Simulation summary

[r²SCAN] chalcopyrite AlAgSe₂ in I-42d: lattice constant a = 6.002 Å, lattice constant c = 10.917 Å; vs lab value: a = 5.968 Å
[GGA-PBEsol] MnBaF₄ in Cmc2₁: volume = 16 Å³/atom; vs lab value: volume 16.13 Å³/atom (296 K, diffraction)
[diffusion Monte Carlo] Sb2O5 in C2/c, on the r2SCAN structure: cohesive energy = 4.30 eV per atom; vs lab value: cohesive energy 4.2 eV per atom
[r2SCAN+U] O3-VLiO₂: spin moment of V = 1.48 μB
[revTPSS] WCaO₄ in I4₁/a: energy of formation = -2.6 eV/atom; vs lab value: formation enthalpy -2.837 eV/atom (298 K)
[HSEsol] EuCdGeS4 in Ama2: lattice constant a = 10.212 Å, lattice constant b = 10.108 Å, lattice constant c = 6.387 Å
[BEEF-vdW] corundum-type Ti₂O₃: spin moment of Ti = 0.00 μB
[BLYP] CoS₂ in Pa-3: spin moment of Co = 0.95 μB; vs lab value: ordered moment 0.882 μB (pyrite type, single crystal, for Co, 20 K, unpolarised neutron diffraction)
[GGA-PBEsol] K2Sn2S5 in C2/c: energy of formation = -0.8 eV/atom
[vdW-DF3-opt2] α-Li₃N: energy of formation = -0.5 eV/atom; vs lab value: formation enthalpy -165 kJ/mol (298 K)
[vdW-DF-cx] Co2VGa in Fm-3m: lattice constant a = 5.696 Å; vs lab value: a = 5.782 Å (diffraction)
[BEEF-vdW] CdDyCsSe₃ in Cmcm: lattice constant a = 4.325 Å, lattice constant b = 16.443 Å, lattice constant c = 11.268 Å; vs lab value: a = 4.242, b = 15.827, c = 11.083 Å (153 K, diffraction, on the paper's own axes)
[r2SCAN+D4] TeCl₄ in C2/c: lattice constant a = 16.936 Å, lattice constant b = 10.508 Å, lattice constant c = 15.135 Å, cell angle β = 116.78 degrees
[HSE06+D3] fluorite-type SrCl₂: TO phonon at Γ = 148 cm⁻¹; vs lab value: zone-centre TO phonon 147 cm⁻¹ (fluorite)
[r²SCAN] C15 Zn₂Zr in Fd-3m: volume = 17 Å³/atom; vs lab value: volume 16.86 Å³/atom (diffraction)
[optB88-vdW] cristobalite-type BPO4 in I-4: energy of formation = -2.4 eV/atom